DFT results

We ran PBE on MnCoNi2 (F-43m) and found that its mass per unit volume is 8.314 g/cm3, its mean nearest-neighbour distance is 2.466 Å, its a-axis lattice constant is 5.696 Å and its mean Mn-site bond distance (CN = 8) is 2.466 Å.
When a sheet of Bi3SbTe6 is calculated with r2SCAN, the VBM depth below vacuum is 5.45 eV.
We ran PBE+D3(BJ) on AlBNP (P-6m2) (-1.6% biaxial strain in the (0001) plane) and found that its a-axis lattice constant is 3.110 Å, its c is 6.501 Å, its mass per unit volume is 2.524 g/cm3, its mean nearest-neighbour distance is 1.796 Å, its smallest first-neighbour distance of phosphorus is 1.796 Å and its maximum distance from P to its first-shell neighbors is 1.796 Å.
When NiAs-type NiTe (P63/mmc) is calculated with LAK, the DOS within ~0.2 eV of EF is 0.569 states/eV per atom and the average vF is 5.055 10⁵ m/s.
When CaCN2 (R-3m) is calculated with PW91, the harmonic average of the effective mass of holes over crystal directions is 0.882 mₑ.
When Hf3ZrO8 (Amm2) (-0.8% uniaxial strain parallel to [010]) is calculated with PBEsol, the maximum distance from Zr to its first-shell neighbors is 2.079 Å and the average Poisson strain is 0.279 %.
When Hg2NaAlAs2 (Ibam) is calculated with PBE, the enthalpy of formation is -0.16 eV atom⁻¹.
We ran SCAN on α-cristobalite GeO2 (P41212) (+2% biaxial strain in the (001) plane) and found that its calculated energy band gap is 3.47 eV. As measured, unstrained GeO2 (amorphous) has an optical gap of 5.6 eV (absorption edge, fused glass).
We ran SevenNet-0 (machine-learned potential) on Ba3TaZr2O9 (P4/mmm) and found that its Voigt–Reuss–Hill shear modulus is 80.93 GPa, its isotropic Young's modulus in the Voigt–Reuss–Hill (VRH) scheme is 206.7 GPa, its single-crystal elastic constant C11 is 289.3 GPa, its single-crystal elastic constant C12 is 88.51 GPa, its single-crystal elastic constant C13 is 87.27 GPa and its single-crystal elastic constant C33 is 286.0 GPa.
We ran r2SCAN on TiO2 (P3221) (+0.8% uniaxial strain parallel to [1-100]) and found that its strain-induced change in total energy is 0.142 meV/atom and its uniaxial stress σ (positive in tension) is 0.399 GPa.
When MnTaSe2Te2 (P-6m2) is calculated with HSE03 (remark: not the ground state), the magnetic moment per atom is 0.61 μB per atom.
When ZrTiN2I2 (Pmm2) is calculated with PBE+D3(BJ), the volume is 22.1 A^3/atom.
We ran CHGNet 0.3.0 (machine-learned potential) on Ba2ScNbO6 (Pmm2) (+2.4% biaxial strain in the (010) plane) and found that its volume is 15.0 A^3/atom.
When Sn5Ge7 (Cm) is calculated with BLYP, the enthalpy of formation is 0.10 eV atom⁻¹.
When K2CdSe2O6 (R-3m) is calculated with PBE, the effective mass of electrons is 0.61 mₑ.
When CsRbClI (R3m) is calculated with PBE, the Voigt–Reuss–Hill shear modulus is 5.49 GPa, the isotropic Young's modulus in the Voigt–Reuss–Hill (VRH) scheme is 14.01 GPa, the single-crystal elastic constant C11 is 16.83 GPa, the single-crystal elastic constant C12 is 6.21 GPa and the single-crystal elastic constant C13 is 7.98 GPa.
When NiFBr (R3m) is calculated with rev-vdW-DF2, the volume is 16.9 A^3/atom.
We ran PBEsol on epsilon-TiH2 (I4/mmm) (remark: without LO-TO splitting) and found that its highest Γ-point phonon frequency is 1374 cm⁻¹.
We ran MACE-MPA-0 (machine-learned potential) on Sc2InGaO6 (P-6m2) and found that its bulk elastic modulus is 162 GPa.
When Cs2CuAlBr6 (Fm-3m) is calculated with r2SCAN (remark: without LO-TO splitting), the highest Γ-point phonon frequency is 244 cm⁻¹.
We ran WC on cubic ZnS ((111) plane strained biaxially by -2%) and found that its min. optical phonon freq. at Γ (imag. as negative) is 298.9 cm⁻¹.
When V3S4 (P63/m) is calculated with rSCAN, the DOS within ~0.4 eV of EF is 0.506 states/eV per atom.
We ran PBE on CaBi2SnO6 (R-3) ((0001) plane strained biaxially by +1.5%) (remark: doubtful) and found that its harmonic average of the effective mass of holes over crystal directions is 3.410 mₑ.
We ran PBE on TaCr2V2N5 (R3m) (at 4 GPa) (remark: doubtful) and found that its DOS within ~0.2 eV of EF is 0.642 states/eV per atom, its spin polarization P close to the Fermi level is -6.56 % and its highest spin magnetic moment among all atomic sites is 2.508 Bohr magnetons.
When PtNi3Si4 (P4/mmm) (cell parameters taken from PtNi3Ge4) is calculated with PBEsol, the DOS within ~0.2 eV of EF is 0.471 states/eV per atom.
When In5Ga3Se5S3 (Pm) (+3% biaxial strain in the (001) plane) is calculated with PBE+D3(BJ), the volume is 27.4 A^3/atom.
When α-quartz SiO2 (P3221) (+3% uniaxial strain along [1-100]) is calculated with GW (G₀W₀@PBEsol), the calculated energy band gap is 8.77 eV. Experimentally, unstrained SiO2 (quartz, P3121) has a band gap of 9.0 eV (approximate).
We ran PBE+D3(BJ) on CaMgPCl (R3m) (remark: doubtful) and found that its effective mass of electrons is 0.52 mₑ.
We ran PBE on Fe4PtNi3 (C2/m) and found that its DOS within ~0.2 eV of EF is 0.640 states/eV per atom, its spin polarization P close to the Fermi level is -47.55 % and its highest spin magnetic moment among all atomic sites is 2.732 Bohr magnetons.
We ran MACE-MPA-0 (machine-learned potential) on ZrTi3Si4 (Pm) (-3% uniaxial deformation along [010], cell otherwise fixed) and found that its strain-induced change in total energy is 12.06 meV/atom and its uniaxial stress σ (positive in tension) is -8.230 GPa.
When Li2TaNbO6 (R-3) is calculated with MS2, the harmonic average of the effective mass of holes over crystal directions is 1.820 mₑ.
We ran PBE on PdPb2 (I4/mcm) (+1.5% biaxial strain in the (001) plane) and found that its calculated energy band gap is 0.00 eV. When unstrained PdPb2 (I4/mcm) is measured, the band gap is 0 eV (a metal, no gap).